Simulation summary

Within PBEsol, Li$_2$TaNbO$_6$ (C2/m) is found to have a volume per atom of 11.9 Å3/atom.

wurtzite beryllium selenide ((0001) plane strained biaxially by -1.5%) was studied in PBE, where its volume per atom equals 17.0 Å3/atom.

Ge3Si3N8 (Pm) was studied in PBE+D3(BJ), where its electron effective mass m* equals 0.40 m₀.

scandium oxide (Sc$_2$O$_3$) (R$\bar{3}$c) (uniaxial strain ∥ [1$\bar{1}$00]: -1%) was studied in PBEsol, where its volume per atom equals 11.5 Å3/atom. Measurements on unstrained Sc2O3 (Ia-3) find a volume of 11.92 Å³/atom (diffraction).

A 2D sheet of gallium telluride (GaTe) was studied in PBE, where its lowest zone-centre optic mode frequency (negative when imaginary) equals 46.96 cm-1.

AgZr$_2$ (Fd$\bar{3}$m) was studied in MEAM (force field), where its volume per atom equals 21.6 Å3/atom. In experiments on AgZr2 (I4/mmm), the volume is 21.08 Å³/atom (diffraction).

Within r2SCAN, corundum-type Mg$_4$Ta$_2$O$_9$ (P$\bar{3}$c1) ((11$\bar{2}$0) plane strained biaxially by -2.4%) is found to have a lattice strain perpendicular to the (11$\bar{2}$0) planes of 1.717 %.

KLiNb$_2$O$_6$ (C2) ((001) plane strained biaxially by +2.4%) was studied in r2SCAN (remark: doubtful), where its electron effective mass m* equals 2.79 m₀.

Ti$_2$Pt$_2$GeSi (Pmn2$_1$) (uniaxial strain ∥ [010]: -1%) was studied in r2SCAN, where its calculated band gap E$_g$ equals 0.00 eV.

In$_2$GaAlN$_4$ (Pm) (uniaxial strain ∥ [010]: -1%) was studied in PBEsol, where its electron effective mass m* equals 0.10 m₀.

Within PBE, WGeSi (Cm) is found to have a DOS within ~0.2 eV of E$_F$ of 0.180 states/eV per atom.

Within PBE+D3(BJ), WMo$_3$Te$_8$ (Pm) ((001) plane strained biaxially by -1%) is found to have a unit-cell parameter a of 6.247 angstrom, a lattice parameter b of 3.434 angstrom, a c-axis length of 13.44 angstrom, a mass density of 8.619 g/cm^3, a nearest-neighbor distance averaged over all atoms of 2.724 angstrom and a d$_{min}$(W–first shell) of 2.701 angstrom.

Within PBEsol, K$_2$ClBr (R$\bar{3}$m) ((0001) plane strained biaxially by -3%) (remark: without LO-TO splitting) is found to have a highest optical phonon frequency at Γ of 156 cm-1.

Within PET-OMat-S (machine-learned potential), InAlN2 (P4/mmm) (remark: without LO-TO splitting) is found to have a highest optical phonon frequency at Γ of 620 cm-1.

Within LDA, copper aluminum oxide (CuAlO$_2$) (P3m1) (remark: doubtful: it includes the strain energy of another functional's geometry) is found to have a formation energy from the elements of -1.84 eV per atom.

Ge$_4$Si (Imma) was studied in PBE, where its volume per atom equals 23.3 Å3/atom.